rhombohedral SnPbSe2 (tin lead selenide) (R-3m, No. 166) (-3.6% biaxial strain in (10-10), no Poisson relaxation) was studied in DFT-PBEsol (remark: without LO-TO splitting), where its highest zone-center phonon frequency equals 158 cm⁻¹. hexagonal zinc telluride (P6_3mc, No. 186) was studied in PBE+U, where its calculated band gap equals 1.33 eV. Measurements on ZnTe (P63mc) find a band gap of 2.3 eV (nanostructure, micro-photoluminescence of single nanowires at room temperature). Within DFT-PBEsol, rhombohedral ordered Sn0.1Ge0.1Si0.8C (R3m, No. 160) is found to have a bulk modulus of 206 GPa. cubic intermetallic HfRu (Pm-3m, No. 221) (in the unit cell of HfCo) was studied in DFT-r2SCAN, where its density of states within about 0.2 eV of the Fermi level equals 0.184 states/eV per atom, its mean Fermi velocity equals 8.688 10⁵ m/s, its shear modulus (Hill average) equals 127.9 GPa, its Young's modulus (Hill average) equals 331.3 GPa, its elastic constant C11 equals 494.6 GPa and its elastic constant C12 equals 157.0 GPa. tetragonal Hf3WO8 (hafnium tungsten oxide) (P-4m2, No. 115) was studied in PET-OMat-S (machine-learned potential), where its bulk modulus equals 187 GPa. VHfSi2 (P21/m) was studied in DFT-PBEsol, where its mean distance from the V site to its 7 nearest neighbours equals 2.584 Å. Within revTPSS, trigonal Ga3NPAs (P3m1, No. 156) (ε_biax = +3.6% in the (11-20) plane) is found to have a density of states within about 0.2 eV of the Fermi level of 0.086 states/eV per atom. monoclinic ordered In0.6Ga0.4Sb (Cm, No. 8) (ε_[100] = +1.2%, uniaxial) was studied in DFT-r2SCAN, where its lattice constant a equals 15.14 Å, its lattice constant b equals 4.509 Å, its lattice constant c equals 11.09 Å, its density equals 5.528 g/cm³, its mean distance to the nearest neighbour equals 2.736 Å and its shortest distance from Ga to its first shell of neighbours equals 2.667 Å. Mo2WS9 (P-3m1) was studied in revPBE, where its density of states within about 0.4 eV of the Fermi level equals 0.679 states/eV per atom. Within DFT-PBEsol, monoclinic Al3V3N8 (aluminum vanadium nitride) (Pm, No. 6) (ε_biax = +0.5% in the (100) plane) is found to have a volume of 11.8 Å³ per atom. Within DFT-PBE, Cs2Pb2Cl3Br3 (P-4m2) (remark: doubtful: it includes the strain energy of another functional's geometry) is found to have a formation energy of -1.49 eV per atom. Within DFT (LDA), hexagonal ordered ScGa0.5Al0.5O3 (P-6m2, No. 187) (ε_biax = -3% in the (0001) plane) is found to have a hole mass (harmonic mean over directions) of 1.241 m_e and a mean in-plane stress, positive in tension of -12.55 GPa. Na5LiSe6 (P-62m) (-0.8% uniaxial strain along [001]) was studied in DFT (LDA), where its density of states within about 0.4 eV of the Fermi level equals 0.315 states/eV per atom. rhombohedral ordered In0.5Ga0.5AlO3 (R3, No. 146) (ε_[1-100] = +3%, uniaxial) was studied in DFT-PBE, where its calculated band gap equals 2.84 eV. Ti2CN (P-3m1) (+2.25% uniaxial strain along [0001]) was studied in DFT-PBE, where its volume equals 10.1 Å³ per atom. Within DFT-PBE, hexagonal intermetallic Sc2AlBi3 (P-6m2, No. 187) is found to have a density of 7.403 g/cm³, a mean distance to the nearest neighbour of 3.009 Å, a lattice constant a of 4.354 Å, a lattice constant c of 10.16 Å and a mean distance from the Bi site to its 6 nearest neighbours of 3.032 Å. WMoSe6 (P4/mmm) was studied in PET-MAD-S 1.6 (machine-learned potential), where its volume equals 29.3 Å³ per atom. A freestanding sheet of LiO4Cl was studied in PBE0@PBE, where its calculated smallest direct gap equals 9.430 eV. hexagonal tungsten disulfide (P6_3/mmc, No. 194) (under 2 GPa) was studied in PBE+D3(BJ), where its volume equals 16.9 Å³ per atom. Experimentally, WS2 (P63/mmc) at ambient pressure has a volume of 17.68 Å³/atom (diffraction). trigonal TaHfSSe3 (P3m1, No. 156) was studied in DFT-PBE, where its density of states within about 0.4 eV of the Fermi level equals 0.331 states/eV per atom. orthorhombic ordered CuGa0.5Al0.5O2 (Pnnm, No. 58) (ε_biax = -3% in the (001) plane) was studied in DFT-PBEsol, where its longest distance from Ga to its first shell of neighbours equals 1.968 Å and its strain normal to the (001) plane equals 2.386 %. Within LAK, hexagonal NaPt3B (sodium platinum boride) (P6/mmm, No. 191) is found to have a volume of 15.3 Å³ per atom. As measured, it has a volume of 14.67 Å³/atom (diffraction). orthorhombic magnesium silicon arsenide (Pna2_1, No. 33) was studied in SevenNet-l3i5 (machine-learned potential), where its shear modulus (Hill average) equals 19.55 GPa, its Young's modulus (Hill average) equals 52.69 GPa, its Poisson's ratio (Hill average) equals 0.348, its longitudinal speed of sound in a polycrystal equals 4.915 km/s, its transverse speed of sound in a polycrystal equals 2.376 km/s and its elastic Debye temperature equals 274.7 K. In4TeSeS2 (R3m) (+1.12% shear strain between [1-100] and [0001]) was studied in PBE+D3(BJ) (remark: doubtful: the gap is so narrow that the bands may be inverted), where its mean electron effective mass equals 0.09 electron masses.